When BaSrTiRuO6 (space group F-43m) is calculated with PBEsol+DMFT, the calculated band gap is 0.00 eV. We ran r²SCAN on TiV₃O₆ (space group R3m, No. 160) and found that its length of lattice vector a is 6.063 angstrom and its c is 18.05 angstrom. We ran WC on CuIn₅ (space group I4/mcm, No. 140) and found that its density of states N(E) averaged over approximately E_F ± 0.4 eV is 0.370 states/eV per atom. When Mg₃Ga(112̄0) (space group P6̄m2, No. 187) (4.8 Å thick) is calculated with r²SCAN, the electron work function is 3.49 eV. When CsKMgSnS4 (space group I222) is calculated with r²SCAN, the S-wave velocity of the polycrystalline material is 2.034 km/s and the Debye temperature (elastic) is 222.1 K. We ran HSE on Co₂B (space group I4/mcm, No. 140) (remark: doubtful: the cells may be in different spin or electronic states, so their differences needn't come from the stated change) and found that its density of states N(E) averaged over approximately E_F ± 0.4 eV is 0.236 states/eV per atom, its DOS spin polarization near E_F is -23.76 % and its largest single-site spin moment (m_max) is 1.673 Bohr magnetons. Experiment gives it an ordered moment of 0.8 μB (tetragonal CuAl2-type, for Co). We ran mBEEF on MgPtIn (space group I4mm, No. 107) and found that its density of states N(E) averaged over approximately E_F ± 0.2 eV is 0.292 states/eV per atom and its Fermi velocity averaged over the Fermi surface is 8.903 10⁵ m/s. When VNi₃(101̄0) (space group P6₃/mmc, No. 194) (8.5 Å thick) is calculated with r²SCAN, the avg. NN distance r_NN is 2.392 angstrom, the slab thickness d between the centres of the outermost atoms is 6.836 angstrom and the shortest interatomic distance d_min is 2.360 angstrom. We ran MACE-MPA-0 (machine-learned potential) on YRuCo₂Ga₄(101̄0) (space group R3̄m, No. 166) (3.5 Å thick) and found that its specific surface energy is 1.44 J m⁻². When AgCuAl (space group I4mm, No. 107) is calculated with EAM (force field) (remark: doubtful: it relaxed to a cell whose proportions differ from the given one's by over 8%; without LO-TO splitting), the top zone-centre optical mode is 249 cm⁻¹. We ran r²SCAN on CoPt₂Ni(110) (space group Pmm2, No. 25) (4.3 Å thick) and found that its avg. NN distance r_NN is 2.511 angstrom, its slab thickness d between the centres of the outermost atoms is 2.243 angstrom and its shortest interatomic distance d_min is 2.461 angstrom. When Ir(112̄0) (space group R3̄m, No. 166) (10.8 Å thick) is calculated with HSE (remark: doubtful: it includes the strain energy of another functional's geometry), the specific surface energy is 3.07 J m⁻². We ran TM on H₂MnPCO₆ (space group C2/m, No. 12) and found that its largest single-site spin moment (m_max) is 4.545 Bohr magnetons. We ran r²SCAN on zirconium on the aluminum site (site 1 of 2) in D022 TiAl₃ (1 in every 27 substituted) and found that its density of states N(E) averaged over approximately E_F ± 0.4 eV is 0.447 states/eV per atom. When tantalum on the hafnium site (next to 4 C and 2 N) in Hf₂NbCN₂ (space group I4mm, No. 107) (1 in every 10 substituted) is calculated with SCAN, the density of states N(E) averaged over approximately E_F ± 0.4 eV is 0.294 states/eV per atom. We ran HSE on CoPt₄Ni(101) (space group P4/mmm, No. 123) (10.5 Å thick) and found that its electron work function is 4.81 eV. When the neutral gold vacancy (next to 2 Ag, 2 Au and 8 Pd) in Pd₄Au₂Ag (space group P1, No. 1) (28-atom supercell, referenced to the pure elements) is calculated with GGA-PBEsol, the defect formation energy is 1.65 eV. We ran HSE on sodium on the strontium site in SrCuSeF (space group P4/nmm, No. 129) (dopant: Na, 12.5%) and found that its calculated largest spacing between adjacent energy levels near the Fermi level is 2.336 eV and its calculated energy of the lowest unoccupied state relative to the highest occupied state is 0.000 eV. As measured, SrCuSeF (P4/nmm) has an optical gap of 2.8 eV (at an unstated temperature, by optical transmission, on a film). When a neutral As-on-In antisite (site 2 of 4) in In4Al3P3As4 (space group P1) (42-atom cell) is calculated with r²SCAN, the mean radial displacement of the defect's first coordination shell (positive outward) is 0.005 angstrom and the maximum change in position of a host atom is 0.133 angstrom. When zinc on the germanium site in GeSe₂ (space group I4̄2d, No. 122) (1 in every 10 substituted) is calculated with r2SCAN+rVV10 (remark: doubtful: the moment doesn't fit the electron count, so bands are partly filled on this k-mesh), the calculated largest spacing between adjacent energy levels near the Fermi level is 1.418 eV and the calculated energy of the lowest unoccupied state relative to the highest occupied state is 0.000 eV. As measured, undoped GeSe2 (amorphous) has an optical gap of 2.25 eV. When Ti₈Ta₆Al (space group R3̄, No. 148) is calculated with r²SCAN, the density of states N(E) averaged over approximately E_F ± 0.4 eV is 1.188 states/eV per atom. We ran GGA-PBEsol on Pb₂AlTaO₆ (space group R3̄, No. 148) and found that its calculated largest spacing between adjacent energy levels near the Fermi level is 2.616 eV and its calculated energy of the lowest unoccupied state relative to the highest occupied state is 2.616 eV. We ran r2SCAN+SOC on the (101) surface of WNi3Zn2 (space group P4/mmm) (7.7 Å film) (remark: doubtful: it includes the strain energy of another functional's geometry) and found that its specific surface energy is 2.39 J m⁻². We ran GGA-PBEsol on hydrogen on the oxygen site (site 1 of 4) in Gd₃SbO₇ (space group Cmcm, No. 63) (1 in every 28 substituted) (remark: doubtful) and found that its net magnetic moment of the simulation cell (spin only) is 83.22 Bohr magnetons and its largest single-site spin moment (m_max) is 6.827 Bohr magnetons.